rutile titanium dioxide [P4₂/mnm, #136]; Buckingham (force field); lowest zone-center optical phonon frequency (negative if imaginary) 144.4 cm-1
hexagonal phosphorus tribromide [P6₃, #173]; rev-vdW-DF2; compression modulus 8 GPa
rhombohedral Sr₂HgB₂O₆ [R3̄m, #166], -1% biaxial strain in the (0001) plane; PBE; computed direct band gap 1.175 eV
monoclinic PtCoNi₂Si₄ [Pm, #6], +1.6% uniaxial strain along [010], other dimensions held; PET-OMAD-S (machine-learned potential); energy difference ΔE with respect to the unstrained lattice 2.229 meV per atom; applied uniaxial stress (σ > 0 for tension) 3.527 GPa
triclinic ordered Mg₀.₂₅Cd₀.₇₅Te [P1, #1], Cm order with 42% unlike pairs; PBEsol; energy difference ΔE with respect to the Pm ordered configuration -0.025 meV per atom
trigonal CdZn₃S₂Se₂ [P3m1, #156], on the lattice of MgZn3S2Se2; r2SCAN; lowest zone-center optical phonon frequency (negative if imaginary) 32.56 cm-1
hexagonal phosphorus pentafluoride [P6₃/mmc, #194], +6.75% shear strain between [1-100] and [0001]; PBEsol+D3(BJ); computed energy gap 7.09 eV
α-gallium oxide [R3̄c, #167]; PBEsol; lowest zone-center optical phonon frequency (negative if imaginary) 150.7 cm-1; mean clamped-ion dielectric constant 4.372; direction-averaged n(0) 2.091; birefringence Δn (ne − no) -0.030; vs observed: electronic permittivity = 3.69 (α, corundum); Ga2O3 (R-3c): refractive index = 2.01 (film, 269 nm, at 633 nm, spectroscopic ellipsometry)
monoclinic PbGe₅ [C2/m, #12], -1.5% uniaxial strain along [100]; PET-MAD-S 1.6 (machine-learned potential); volume 25.7 Å³ per atom
Mn2PCl [P3m1], spins alternating (0001) planes; revPBE (remark: doubtful: it includes the strain energy of another functional's geometry); energy relative to the FM-initialized state 130.4 meV per Mn atom
monoclinic CoNi₃Si₈ [C2/m, #12], +1.5% uniaxial strain along [010], other dimensions held; PBE; computed energy gap 0.00 eV
monoclinic TaVSi₄ [P2, #3], +1% biaxial strain in the (001) plane; LDA; maximum first-shell bond length around silicon 3.215 Å; εzz (z normal to the (001) plane) -0.444 %
tetragonal InH₂F [P4/mmm, #123]; PW91; volume 15.8 Å³ per atom
hexagonal Sc₅GaN₆ [P6̄m2, #187]; MACE-MPA-0+D3(BJ) (machine-learned potential); lowest zone-center optical phonon frequency (negative if imaginary) 118.5 cm-1
rhombohedral YbZnS₂ [R3̄m, #166]; PBE; electron effective mass m* 0.32 m₀
alpha-quartz silica [P3₂21, #154], +2% biaxial strain in the (0001) plane; PET-OMAD-S (machine-learned potential); volume 13.3 Å³ per atom; vs observed: unstrained SiO2 (P3221): volume = 12.56 Å³/atom (diffraction)
CrS2 [R-3m]; MACE-MPA-0 (machine-learned potential) (remark: doubtful: it includes the strain energy of another functional's geometry); formation enthalpy -0.49 eV/atom
CdIn2Se2Te2 [C2]; LDA; volume 30.4 Å³ per atom
orthorhombic iron diselenide, +1% biaxial strain in the (010) plane; LDA+U; energy difference ΔE with respect to the unstrained lattice 2.840 meV per atom; mean biaxial stress (tension positive) 2.931 GPa
NbMoN2 [P-3m1]; LDA; electronic density of states near the Fermi level (within about 0.2 eV) 0.385 states/eV per atom
trigonal lanthanum yttrium oxide [P3̄m1, #164]; PBE0@PBE; computed energy gap 6.48 eV
monoclinic In₄GaAlP₆ [Cm, #8], +3% uniaxial strain along [100]; PBEsol; computed direct band gap 0.836 eV
RbLiTa2O6 [R3], on the lattice of KLiTa2O6; HSE06@PBE; computed energy gap 4.41 eV
rhombohedral AgCrSeTe [R3m, #160]; PBEsol; volume 22.4 Å³ per atom